Crystal & Space group & System & experimental value & Theory & Result \\
\hline
monoclinic In$_6$TeSe$_2$S$_3$ & Cm & two-dimensional structure, 2 layers thick & - & PBE+D3(BJ) & cleavage energy 0.31 J/m² \\
chalcopyrite ZnGeAs$_2$ & - & neutral Ge monovacancy, supercell of 32 atoms & undoped ZnGeAs2 (I-42d): band gap = 1.15 eV & r²SCAN+D3(BJ) & calculated largest energy gap near the Fermi level 0.217 eV; calculated HOMO-LUMO gap 0.000 eV \\
hexagonal AlInO$_3$ & P6$_3$/mmc & - & - & SevenNet-0 (machine-learned potential) & volume per atom 11.3 Å3/atom \\
monoclinic Mg$_3$Cs$_3$BrCl$_8$ & Cm & - & - & PBEsol & heat of formation -2.00 eV per atom \\